DFT results

compound	space group	system	measured	functional	remark	result
ordered Hf<sub>0.5</sub>Zr<sub>0.5</sub>O<sub>2</sub>	#7	Ta–Al defect pair (TaHf–AlHf), ordered alloy	-	HSE06	some electrons of Al_Hf–Ta_Hf(-5) may be the host's own; Al_Hf–Ta_Hf(-5) may not be converged; some electrons of Ta_Hf(-4) may be the host's own	E<sub>bind</sub> (E<sub>F</sub> at the CBM, > 0 is attractive) -0.21 eV
Cu2CdSnSeS3	Cm	(010) surface, ending in half a plane of CuS over CuS, from the bulk band edges	-	HSE06	-	electron affinity χ 5.11 eV
Mn2CrSbO6	P21/c	-	volume = 10.63 Å³/atom (300 K, diffraction)	r2SCAN+U	-	V/N 10.6 Å³/atom
alpha-Al<sub>2</sub>O<sub>3</sub>	#167	Ti–C defect pair (TiAl–CAl)	-	r²SCAN	C_Al–Ti_Al(-1) has rearranged away from the named sites	E<sub>bind</sub> ((C<sub>Al</sub>–Ti<sub>Al</sub>)<sup>1-</sup> from C<sub>Al</sub><sup>1-</sup> + Ti<sub>Al</sub><sup>0</sup>, > 0 is attractive) 1.34 eV
(1 0 1) Ba<sub>2</sub>WO<sub>5</sub> surface	#62	outermost layer 2 O, subsurface Ba, from the bulk band edges	-	r²SCAN	-	electron affinity χ 1.66 eV
(1 1 0) V<sub>4</sub>Co<sub>5</sub>Sb<sub>5</sub> surface	#82	outermost layer Co, subsurface VSb, from the bulk band edges	-	r²SCAN	-	ionization energy 4.65 eV
Ge2SiAs3	C2/m	Si vacancy	-	r2SCAN+rVV10 with HSE06 band edges	further charges may be stable	zero-phonon energy for hole capture at a centre of charge -1 0.56 eV; lattice reorganization energy λ (h⁺ capture, initial q = -1) 0.19 eV; mean phonon energy E<sub>ph</sub> for capture of a hole by the -1 charge state 20 meV; S (Huang–Rhys, lower bound) for h⁺ capture at q = -1 9.8; classical activation barrier to radiationless hole capture at a centre of charge -1 0.17 eV; PL band maximum ħω_max for radiative capture of a VBM hole in charge state -1 0.37 eV
stannite-type Cu<sub>2</sub>CdSnSe<sub>4</sub>	-	-	band gap = 0.96 eV	r²SCAN	-	computed electronic band gap 0.00 eV
C22H34Cu2I2O4S4	C2/m	self-trapped hole	-	r2SCAN+rVV10	-	E<sub>trap</sub> 0.10 eV; level energy relative to the VBM (E − E<sub>VBM</sub>) 0.24 eV; lattice deformation energy 0.14 eV
(1 1 0) CuSe<sub>2</sub>O<sub>5</sub> surface	#15	outermost layer O, subsurface Se and 2 O, from the bulk band edges	-	r2SCAN+rVV10	-	ionization energy 5.77 eV
ferroelectric orthorhombic HfO<sub>2</sub>	-	vacancy–Ti defect pair (VHf–TiHf)	-	r²SCAN	the host may rearrange around Ti_Hf–v_Hf(0); the host may rearrange around Ti_Hf–v_Hf(-1); Ti_Hf–v_Hf can rearrange into a lower defect	E(0/1-) - E<sub>VBM</sub> 0.75 eV
(1 0 4) Y<sub>4</sub>Ag<sub>3</sub>Au surface	#123	outermost layer Y<sub>4</sub>Ag<sub>3</sub>Au, subsurface Y<sub>4</sub>Ag<sub>3</sub>Au	-	r²SCAN	-	workfunction 3.34 eV
Ag5(PO4)Se	P4/nmm	F on O's site	-	r2SCAN with HSE06 band edges	-	E(1+/0) - E<sub>VBM</sub> 1.33 eV; E<sub>CBM</sub> - E(1+/0) 0.02 eV
(0 0 1) SbS<sub>2</sub> surface	#12	outermost layer S, subsurface Sb, from the bulk band edges	-	HSE06	-	ionization energy 5.43 eV
(1 0 1) SrMgZnGe<sub>2</sub> surface	#119	outermost layer half a plane of Sr, subsurface Zn	-	r²SCAN	-	workfunction 2.33 eV
(0 1 1) NiSb<sub>2</sub>F<sub>12</sub> surface	#2	outermost layer F, subsurface F and F	-	r2SCAN+U+rVV10	-	out-of-plane displacement of outer fluorine atoms (positive away from the slab centre) 1.34 Å
LuTa3O9	P21/m	(10-1) surface, ending in Lu over 2 O, from the bulk band edges	-	r²SCAN	-	electron affinity χ 2.57 eV
(0 1 0) ordered In<sub>0.25</sub>Al<sub>0.75</sub>N surface	#8	outermost layer InAl<sub>3</sub>N<sub>4</sub>, subsurface InAl<sub>3</sub>N<sub>4</sub>, from the bulk band edges	-	HSE06	-	ionization energy 5.99 eV
BaMg<sub>2</sub>P<sub>2</sub>	#164	Ba interstitial (Ba<sub>i</sub>)	-	HSE06	further charges may be stable	E(2+/1+) - E<sub>VBM</sub> 1.68 eV; E<sub>CBM</sub> - E(2+/1+) 0.11 eV; E(1+/0) - E<sub>VBM</sub> 1.76 eV; E<sub>CBM</sub> - E(1+/0) 0.03 eV
Sr<sub>2</sub>MgTeO<sub>6</sub>	#12	Mg on the Sr site (MgSr)	-	r2SCAN with HSE06 band edges	-	zero-phonon line (ZPL) for electron capture at q = +1 3.82 eV; relaxation energy for electron capture in charge state +1 1.09 eV; average vibrational quantum for electron capture by a centre of charge +1 58 meV; lower bound on the Huang–Rhys factor S for electron capture in charge state +1 18.7; classical electron capture barrier ΔE<sub>b</sub> (initial charge +1) 1.73 eV; PL peak position for radiative electron capture by the +1 charge state 2.74 eV
(1 0 0) FeCoSn<sub>2</sub> surface	#10	outermost layer half a plane of FeCo, subsurface 3 Sn	-	r²SCAN	-	out-of-plane displacement of outer iron atoms (positive away from the slab centre) -0.20 Å; out-of-plane displacement of outer cobalt atoms (positive away from the slab centre) -0.30 Å
Ba<sub>x</sub>Ca<sub>1−x</sub>O (x = 0.892)	#225	chemically disordered alloy	-	r²SCAN	-	formation energy from the elements -2.77 eV per atom
ordered In<sub>0.5</sub>Ga<sub>0.5</sub>N	#26	N-site C (CN), lattice site 2a (0 0.18 0.6), host decomposition products as atomic reservoirs	-	r2SCAN with HSE06 band edges	further charges may be stable	formation energy in the 0 charge state with the Fermi level at the valence band maximum 3.43 eV; formation energy in the -1 charge state with the Fermi level at the valence band maximum 4.04 eV
W<sub>2</sub>O<sub>3</sub>(PO<sub>4</sub>)<sub>2</sub>	#62	Li interstitial defect (Li<sub>i</sub>)	-	r2SCAN with HSE06 band edges	further charges may be stable	E(1+/0) - E<sub>VBM</sub> 3.15 eV; E<sub>CBM</sub> - E(1+/0) 0.81 eV
HfSiO<sub>4</sub>	-	H<sub>i</sub> diffusion, zircon-type, singly negative	-	CCSD(T) embedded in RPA+	this method missed its lab check	migration barrier in all three dimensions 0.40 eV
(1 1 1) TiAu<sub>2</sub>Zn surface	#225	outermost layer half a plane of Zn, subsurface Au	-	r²SCAN	-	γ<sub>surf</sub> 1.28 J m⁻²
(0 1 0) ordered Cs<sub>0.4</sub>Li<sub>0.6</sub>I surface	#12	outermost layer Cs<sub>2</sub>Li<sub>3</sub>I<sub>5</sub>, subsurface Cs<sub>2</sub>Li<sub>3</sub>I<sub>5</sub>, from the bulk band edges	-	r2SCAN+rVV10	-	electron affinity χ 1.25 eV
tetragonal WSi<sub>2</sub>	-	dilute-limit Cr incorporation	-	r²SCAN	it replaces W	enthalpy of solution at saturation 0.27 eV; solute-induced volume change -4.3 Å³ per solute atom
(1 0 -1) Sr<sub>2</sub>LaSbO<sub>6</sub> surface	#14	outermost layer O, subsurface O and O, from the bulk band edges	-	r²SCAN	-	ionization energy 5.64 eV
beta-Si3N4	P63/m	C on Si's site next to O on N's site	-	r²SCAN	some electrons of C_Si–O_N(-3) may be the host's own; C_Si–O_N(-7) can rearrange into a lower defect; the host may rearrange around C_Si–O_N(-7); C_Si–O_N(-7) may not be converged; some electrons of C_Si–O_N(-7) may be the host's own	E(3-/7-) - E<sub>VBM</sub> 4.84 eV
double perovskite Ba<sub>2</sub>DySbO<sub>6</sub>	-	Dy on the Ba site (DyBa)	-	DD-RSH-CAM	4f levels left out	E(1+/1-) - E<sub>VBM</sub> 5.27 eV; E<sub>CBM</sub> - E(1+/1-) 1.80 eV; E(1-/3-) - E<sub>VBM</sub> 5.57 eV; E<sub>CBM</sub> - E(1-/3-) 1.50 eV
C49 HfGe<sub>2</sub>	-	dilute Ge-site B (BGe)	-	r²SCAN	-	enthalpy of solution at saturation 1.50 eV; solute-induced volume change -12.0 Å³ per solute atom